According to DFT (LDA), MnFeCo3Ni3 (P-4m2, tetragonal) (+3.6% biaxial (001) strain at constant perpendicular cell length) has a computed band gap of 0.00 eV.
At the HSE06@PBE level, Mo4S5Te3 (Pm, monoclinic) (uniaxial strain ε = +3% along [010]) shows a computed band gap of 0.65 eV.
At the DFT-r2SCAN level, α-chromia (uniaxial strain ε = +2.25% along [11-20]) shows a computed band gap of 2.56 eV. When unstrained Cr2O3 (R-3c) is measured, the band gap is 3.3 eV (crystalline).
According to DFT-r2SCAN, a sheet of CaH4MgO4 (using the CaH4CdO4 cell parameters) has a computed band gap of 4.16 eV.
At the DFT (LDA) level, Pb6C5Ge (P31m) shows a computed band gap of 0.00 eV.
According to GW (G0W0 from PBE), cubic perovskite lead metastannate (Pm-3m, cubic) has a computed band gap of 2.64 eV. Experiment gives PbSnO3 (Fd-3m) a band gap of 2.8 eV (powder, UV-vis diffuse reflectance).
According to DFT-PBE, SnSi2Ge3 (P3m1) (-0.8% biaxial strain in the (11-20) plane) has a computed band gap of 0.00 eV.
At the HSE06@PBE level, NaAlTe2 (I4/mcm) (-0.5% biaxial strain in the (001) plane) shows a computed band gap of 1.88 eV.
At the DFT-HSE06 level, MnCdB4H16 (Cmm2) shows a computed band gap of 4.42 eV.
According to DFT-PBE, GeSiO4 (Cmmm, orthorhombic) (uniaxial strain ε = +1.2% along [100]) has a computed band gap of 2.64 eV.
According to DFT-r2SCAN, Sr2HfSnO6 (P4/mmm) has a computed band gap of 3.48 eV.
According to HSE06@PBE, La2YAl3O9 (Cmmm, orthorhombic) (biaxially strained by +3% in the (001) plane) has a computed band gap of 4.44 eV.